Calculated properties

Task: estimate the r²SCAN result for Ag2InSb (P4/mmm) (remark: doubtful: it includes the strain energy of another functional's geometry).
Answer: enthalpy of formation 0.12 eV/atom

Q: What does GGA-PBE give for GaBNP (P3m1) (under 15 GPa)?
A: The wavenumber of the lowest-lying optical phonon at the Brillouin zone centre (negative if imaginary) is 151.1 1/cm.

Task: estimate the PW91 result for alpha-aluminum hydride.
Answer: wavenumber of the lowest-lying optical phonon at the Brillouin zone centre (negative if imaginary) 311.7 1/cm

Task: estimate the GW (G0W0 from LDA) result for oldhamite (calcium sulfide).
Answer: calculated E_g 4.22 eV
As measured, it has a band gap of 4.4 eV (indirect).

Q: What does GGA-PBE give for SbNiO3 (P4mm)?
A: The mass per unit volume is 6.580 g/cm³, the average nearest-neighbor distance is 1.979 angstrom, the a-axis length is 3.719 angstrom, the lattice constant c is 4.168 angstrom and the mean Sb-site bond distance (CN = 4) is 2.271 angstrom.

Q: What does PET-OMAD-S (machine-learned potential) give for HfTi3 (P4/mmm) (sheared by +6.75% between the [110] and [001] axes) (remark: without LO-TO splitting)?
A: The highest-frequency Γ mode without LO–TO splitting is 236 1/cm.

Task: estimate the GGA-PBE result for La2Au2SnAs (P-6m2) (-3% (0001) biaxial strain, out-of-plane dimension fixed).
Answer: mean density of states in a window of roughly ±0.2 eV centred on E_F 0.905 states/eV per atom and average in-plane normal stress (+ tensile, − compressive) -7.109 GPa

Q: What does GGA-PBEsol give for In3AlN4 (C2/m) (-1% axial strain in the [001] direction)?
A: The average volume per atom is 11.5 Å3/atom.

Q: What does GLLB-SC give for Ge3Hf3N8 (P-6)?
A: The orientationally averaged effective hole mass (harmonic average) is 1.887 m0.

Q: What does GW (G0W0 from PBE) give for WMoSe4 (P-6m2) (remark: doubtful: the result may have an error that comes from the set-up or the analysis)?
A: The calculated E_g is 0.84 eV.
Experiment gives Mo0.5W0.5Se2 (monolayer, P63/mmc) an optical gap of 1.57 eV (monolayer, 300 K, photoluminescence).

Task: estimate the GGA-PBE result for CdRuP2 (R3m) (on the lattice of ZnRuP2).
Answer: mean density of states in a window of roughly ±0.2 eV centred on E_F 0.806 states/eV per atom and Fermi velocity averaged over the Fermi surface 3.845 10⁵ m/s

Task: estimate the GGA-PBE result for spinel cadmium aluminum selenide.
Answer: a-axis length 10.96 angstrom, mass per unit volume 4.861 g/cm³ and average nearest-neighbor distance 2.603 angstrom
When it is measured, a = 10.77 Å (spinel, high-pressure phase, made at 4.5 GPa and 400 C) and the density is 5.13 g/cm³ (spinel, calculated from X-ray cell; phase made at 4.5 GPa and 400 C).

Task: estimate the HSE result for Cd5Hg2SeTe6 (Imm2).
Answer: calculated minimum direct energy gap 0.939 eV

Task: estimate the DFT-LDA result for Pt3Se4Te2 (P-3m1) (+1.5% isotropic strain within the (0001) plane) (remark: doubtful: the k-mesh, or the interpolation on it, may be too coarse).
Answer: mean density of states in a window of roughly ±0.2 eV centred on E_F 0.311 states/eV per atom

Q: What does GGA-PBEsol give for Mo6Al7 (R-3m) (+1.6% uniaxial strain along [11-20], other dimensions held)?
A: The calculated E_g is 0.00 eV.

Task: estimate the GGA-PBEsol result for HfIrSi (P-62m).
Answer: calculated E_g 0.00 eV
As measured, HfIrSi (C37 (Co2Si type), Pnma) has a band gap of 0 eV (a metal, no gap).

Q: What does r²SCAN give for BaTiO2S (P4/mmm)?
A: The calculated E_g is 0.89 eV.

Q: What does GGA-PBEsol give for CaCu5-type ThIr5?
A: The mean density of states in a window of roughly ±0.2 eV centred on E_F is 1.080 states/eV per atom.

Task: estimate the DFT-LDA result for a nanosheet of cadmium fluoride.
Answer: electron effective mass m* 0.55 m0

Task: estimate the PBE+U result for RbFeInF6 (Imma).
Answer: a-axis length 7.481 angstrom, lattice parameter b 7.940 angstrom and lattice constant c 11.08 angstrom

Q: What does GGA-PBEsol give for ε-FeSi-type nickel monosilicide (-1.2% isotropic strain within the (001) plane)?
A: The mass per unit volume is 6.499 g/cm³, the average nearest-neighbor distance is 2.338 angstrom, the shortest Ni–neighbor distance in the first coordination shell is 2.338 angstrom, the distance from Ni to its farthest first-shell neighbor is 2.436 angstrom and the strain along the (001) plane normal is 1.817 %.
Experimentally, unstrained NiSi (Pnma) has a density of 5.93 g/cm³.

Q: What does Tersoff (force field) give for open-framework silicon (Si24)?
A: The average volume per atom is 22.0 Å3/atom.
Experimentally, Si (Fd-3m) has a volume of 20.02 Å³/atom (298 K, diffraction).

Q: What does r²SCAN+rVV10 give for rhombohedral CrCl3 (R-3)?
A: The wavenumber of the lowest-lying optical phonon at the Brillouin zone centre (negative if imaginary) is 118.6 1/cm.

Task: estimate the DFT-LDA result for zinc-blende ZnS (F-43m).
Answer: G_H 34.47 GPa, Young's modulus (Voigt–Reuss–Hill average) 90.79 GPa, second-order elastic constant C11 110.5 GPa, second-order elastic constant C12 68.83 GPa and second-order elastic constant C44 48.31 GPa
Experiment gives it a shear modulus of 33 GPa (cubic, polycrystal, 293 K), a Young's modulus of 74 GPa (polycrystal, standard CVD), a C11 of 98.1 GPa (zinc blende), a C12 of 65 GPa (cubic, single crystal) and a C44 of 44.6 GPa (cubic).

Task: estimate the GGA-PBEsol result for LuIn3O6 (Cm).
Answer: enthalpy of formation -2.01 eV/atom

Q: What does GGA-PBEsol give for Re2MoO9 (Cmmm)?
A: The average volume per atom is 14.6 Å3/atom.

Q: What does GGA-PBEsol give for Pb2ZrHfO6 (R3m)?
A: The enthalpy of formation is -2.62 eV/atom.

Q: What does DFT-LDA give for Ag2CuSn (P21/m) (remark: doubtful: it includes the strain energy of another functional's geometry)?
A: The enthalpy of formation is 0.08 eV/atom.

Q: What does MACE-MPA-0 (machine-learned potential) give for SrPbRu2O6 (I-42m) (+1% isotropic strain within the (001) plane)?
A: The strain energy is 1.069 meV/atom and the average in-plane normal stress (+ tensile, − compressive) is 1.335 GPa.

Q: What does GGA-PBEsol give for BaSrNbZrO6 (Pmmm)?
A: The mean density of states in a window of roughly ±0.2 eV centred on E_F is 0.239 states/eV per atom.

Q: What does GGA-PBEsol give for anatase titanium dioxide (I41/amd) (+2% (001) biaxial strain, out-of-plane dimension fixed) (remark: without LO-TO splitting)?
A: The highest-frequency Γ mode without LO–TO splitting is 567 1/cm.
Experiment gives unstrained TiO2 (anatase, I41/amd) a highest zone-centre phonon of 639 cm⁻¹ (powder, Raman).

Q: What does PET-MAD-S 1.6 (machine-learned potential) give for thiospinel CoNi2S4 (-2% isotropic strain within the (100) plane)?
A: The strain energy is 7.601 meV/atom and the average in-plane normal stress (+ tensile, − compressive) is -4.304 GPa.